First-principles data

Calculations on elemental silicon-III with rVV10 yield a calculated band gap of 0.00 eV. In the lab, Si (Ia-3) shows a band gap of 0.03 eV (BC8, direct). Calculations on a 2D sheet of VS2 (vanadium(IV) sulfide) (P-3m1) (2 layers thick) with PBE+D3(BJ) yield a cleaving energy of 0.65 J m-2. With r2SCAN meta-GGA, we obtain for a neutral vacant carbon site (Va_{C}) in Ge3C (P2/m) (supercell of 32 atoms) an electronic DOS in a window of about ±0.4 eV centered on the Fermi energy of 0.187 states/eV per atom. Calculations on ruthenium at the titanium position (Ru_{Ti}) in TiNbO4 (Pmma) (1 of 4 replaced) with DFT (PBEsol) yield a substitutional energy of 5.43 eV. With PBE0@PBE, we obtain for a (11-20) slab of wurtzite cadmium monosulfide (film 8.3 angstroms in thickness) a calculated Eg^dir of 3.526 eV. When bulk CdS (P63mc) is measured, the band gap is 2.4 eV (295 K). Calculations on Mo (molybdenum) (Im-3m) with DFT (PBE) yield a lattice parameter a of 3.160 Å. In the lab, Mo (Im-3m) shows a = 3.147 Å (powder, 298 K, X-ray diffraction). With HSE06@PBE, we obtain for a 2D sheet of ordered InTe0.5Se0.5 (Cm) (layer count 1) (remark: doubtful) an ionisation energy of 6.08 eV. Calculations on a (001) slab of HfTa2C3 (I4/mmm) (film 20.2 angstroms in thickness) with rev-vdW-DF2 yield an electronic DOS in a window of about ±0.2 eV centered on the Fermi energy of 0.330 states/eV per atom. With DFT (PBE), we obtain for a (100) slab of AuCu2Sn (Ama2) (film 4.3 angstroms in thickness) (remark: doubtful: it includes the strain energy of another functional's geometry) a surface energy per unit area of 0.70 J m-2. With DFT (PBE), we obtain for Al3BP4 (P-43m) an ε∞ (isotropic average) of 9.274, a directionally averaged long-wavelength refractive index of 3.045 and a birefringence (ne − no) of 0.000. Calculations on a 2D sheet of ordered CdI1.5Cl0.5 (R-3m) (layer count 1) with HSE06@PBE yield a calculated band gap of 3.13 eV. With HSE06@PBE, we obtain for a neutral vacant oxygen site (Va_{O}) (next to 1 Nb) in ordered LiTa0.5Nb0.5O3 (Amm2) (supercell of 30 atoms) a calculated maximum gap around the Fermi energy of 3.260 eV and a calculated HOMO-LUMO energy gap ΔEHL of 2.141 eV. Calculations on a (10-10) slab of CoNi2Si6 (P-3m1) (film 9.9 angstroms in thickness) with revPBE (remark: doubtful) yield an electronic DOS in a window of about ±0.2 eV centered on the Fermi energy of 0.333 states/eV per atom. With DFT (PBEsol), we obtain for Nb substituting for Mo in MoRu (P-6m2) (1 in 18) an electronic DOS in a window of about ±0.4 eV centered on the Fermi energy of 0.958 states/eV per atom. With PET-OMat-S (machine-learned potential), we obtain for a (10-11) slab of BaMg2Sb2 (P-3m1) (film 11.2 angstroms in thickness) a surface energy per unit area of 0.57 J m-2. With RPBE, we obtain for a (11-20) slab of rhombohedral germanium(II) telluride (film 4.2 angstroms in thickness) a CBM depth below vacuum of 3.91 eV. In experiments on GeTe (R3m), the electron affinity is 4.2 eV (2e+20 carriers per cm³, from Al-Al2O3-GeTe junction, tunnelling). With DFT-LDA, we obtain for a (001) slab of TiGeSi (C2/c) (film 10.8 angstroms in thickness) an electronic DOS in a window of about ±0.2 eV centered on the Fermi energy of 0.643 states/eV per atom. With r2SCAN meta-GGA, we obtain for niobium at the scandium position (Nb_{Sc}) in ScTaB4 (Pmmm) (1 of 4 replaced) an electronic DOS in a window of about ±0.4 eV centered on the Fermi energy of 0.169 states/eV per atom. With r2SCAN meta-GGA, we obtain for a (110) slab of NaHS (sodium sulfhydrate) (P21/m) (film 8.7 angstroms in thickness) an ionisation energy of 5.27 eV. Calculations on a (100) slab of NaAlSi (P4/nmm) (film 4.1 angstroms in thickness) with DFT-LDA yield an ionisation energy of 3.40 eV. Calculations on ZrSi2 (zirconium disilicide) (Fddd) with DFT (PBE) yield an electronic DOS in a window of about ±0.2 eV centered on the Fermi energy of 0.343 states/eV per atom. With HSE06@PBE, we obtain for a 2D sheet of ordered GaTe0.5Se0.5 (P-3m1) (2 layers thick) a calculated band gap of 1.69 eV. Measurements on GaTe0.5Se0.5 (alloy, monoclinic, C2/m) find a band gap of 1.8 eV (nanostructure, photoluminescence). With DFT (PBEsol), we obtain for MoO3 (molybdic anhydride) (P4/nmm) a V/N of 14.1 Å³/atom. Experiment gives MoO3 (Pnma) a volume of 12.69 Å³/atom (diffraction). Calculations on W (wolfram) (Im-3m) with DFT (PBE) yield a bulk elastic modulus of 305 GPa. Experiment gives W (Im-3m) a bulk modulus of 311.2 GPa (295 K, adiabatic).